| formula | symmetry | case | functional | remark | result | measured |
|---|---|---|---|---|---|---|
| Ta3NbRh4In2 | Amm2 | -0.8% biaxial strain in the (010) plane | DFT-PBEsol | - | average DOS within approximately ±0.2 eV of the Fermi level 0.839 states/eV per atom; strain energy per atom 1.812 meV per atom; ⟨σ_∥⟩ (tension positive) -2.118 GPa | - |
| TiRh7 | Fm-3m | - | PBEsol+SOC | - | average DOS within approximately ±0.2 eV of the Fermi level 0.894 states/eV per atom | - |
| SrZn2O3 | Immm, #71 | biaxial ε_∥ = -1.5%, (001) plane | hybrid DFT (HSE06) | - | calculated E_g 2.95 eV | - |
| Sr2CdSe2F2 | P-4m2 | - | DFT (LDA) | - | mean electronic dielectric constant ε_∞ 5.131; polarization-averaged long-wavelength refractive index 2.265; linear birefringence (e-ray index minus o-ray index) -0.260; lowest zone-center optical phonon frequency (negative if imaginary) 61.96 cm^-1 | - |
| Sc2Si | P-62m, #189 | - | TPSS | - | calculated E_g 0.00 eV | - |
| Mg2NiAg | Fm-3m, #225 | - | r2SCAN+rVV10 | - | ΔE_f -0.08 eV per atom | - |
| bismuth oxyselenide | I4/mmm, #139 | strained +3% in shear between [001] and [110] | AM05 | - | calculated E_g 0.46 eV | - |
| Ba2P | I4/mmm, #139 | - | DFT (LDA) | doubtful | average DOS within approximately ±0.4 eV of the Fermi level 0.618 states/eV per atom | - |
| ordered Hf0.25Zr0.5Ti0.25N | Pmm2, #25 | - | DFT-PBEsol | - | bulk resistivity at room temperature 18.9 uOhm cm | - |
| Ba2Br5 | Ibam, #72 | biaxial ε_∥ = -0.75%, (001) plane | rev-vdW-DF2 | - | average DOS within approximately ±0.4 eV of the Fermi level 0.259 states/eV per atom; strain energy per atom 0.667 meV per atom; ⟨σ_∥⟩ (tension positive) -0.437 GPa | - |
| CuPbSeTe | Pmc21 | on the lattice of SnPbSeTe | TM | - | average DOS within approximately ±0.4 eV of the Fermi level 0.803 states/eV per atom | - |
| strontium disulfide | I4/mcm, #140 | - | DFT-PBEsol | - | V/N 23.1 Å3/atom | - |
| Ag3Cd | Pm-3m, #221 | - | OFR2 | - | ΔE_f -0.05 eV per atom | - |
| Sc2Al3AgSe8 | Imm2, #44 | - | DFT (r2SCAN) | - | V/N 23.3 Å3/atom | - |
| YTa2Si2C | P4/mmm, #123 | - | DFT (r2SCAN) | - | calculated E_g 0.00 eV | - |
| CuHg2GaTe3S | P1, #1 | - | DFT (LDA) | - | V/N 27.5 Å3/atom | - |
| Ga2AlB2Sb5 | R3m, #160 | - | PET-OMat-S (machine-learned potential) | - | V/N 25.1 Å3/atom | - |
| KLi2F3 | Immm, #71 | biaxial ε_∥ = +0.8%, (010) plane | DFT (r2SCAN) | without LO-TO splitting | highest optical phonon frequency at Γ 476 cm^-1 | - |
| Cl | Cmce | at 2 GPa | HSE06+BSE | - | exciton binding energy (lowest direct state) 2.363 eV; E_opt (first bright exciton) 3.524 eV | - |
| Li2TlPBr6 | R-3, #148 | - | DD-r2SCANH | - | calculated minimum direct energy gap 3.700 eV | - |
| Ca2AlBiO6 | I4/m, #87 | - | hybrid DFT (HSE06) | - | ρ_calc 5.851 g/cm3; mean nearest-neighbour (NN) spacing 2.030 Å; cell length a 5.432 Å; unit cell dimension c 7.927 Å; ⟨d_NN⟩ (Ca site, 8-fold coordination) 2.578 Å | - |
| barium germanate | R-3, #148 | biaxial ε_∥ = -0.5%, (11-20) plane | r2SCAN+D3(BJ) | - | mean electronic dielectric constant ε_∞ 3.856; polarization-averaged long-wavelength refractive index 1.964 | unstrained BaGeO3 (hexagonal): refractive index = 1.726 (at 589 nm, greatest principal value) |
| AuSeH | P-1, #2 | - | HSE06+D3(BJ) | - | V/N 19.7 Å3/atom | - |
| niobium diarsenide | C2/m, #12 | biaxial ε_∥ = +0.5%, (001) plane | DFT (r2SCAN) | without LO-TO splitting | highest optical phonon frequency at Γ 286 cm^-1 | unstrained NbAs2 (monoclinic, C2/m): highest zone-centre phonon = 300 cm⁻¹ (single crystal, 10 K, polarized Raman scattering) |
| ordered In0.4Al0.6As0.6P0.4 | R3m, #160 | biaxial ε_∥ = +0.5%, (0001) plane | DFT (r2SCAN) | - | static k value 11.2 | - |
| HgZrPd | P4/nmm, #129 | - | DFT-PBEsol | - | lowest zone-center optical phonon frequency (negative if imaginary) 60.07 cm^-1 | - |
| BeCd4S4Se | R3m, #160 | - | MACE-MPA-0 (machine-learned potential) | - | lowest zone-center optical phonon frequency (negative if imaginary) 21.51 cm^-1 | - |
| ordered Cd0.125Zn0.875Te | P3m1, #156 | - | hybrid DFT (HSE06) | - | calculated minimum direct energy gap 1.915 eV | - |
| PtNiTe4 | P2/m, #10 | - | rVV10 | - | average DOS within approximately ±0.4 eV of the Fermi level 0.526 states/eV per atom | - |
| ZnSe | P3m1 | on the lattice of ZnS | hybrid DFT (HSE06) | - | calculated minimum direct energy gap 3.181 eV | unstrained ZnSe (F-43m): band gap = 2.7 eV (bulk) |
| Mn2FeIn | P4/mmm, #123 | - | BEEF-vdW | doubtful: it relaxed to a cell whose proportions differ from the given one's by over 8% | magnetic moment per atom 2.26 μ_B/atom | - |
| ordered Hg0.5Zn0.5Te | P-4m2, #115 | (001) in-plane biaxial strain of +3%, no out-of-plane cell relaxation | SOGGA11-X | - | calculated E_g 2.24 eV | - |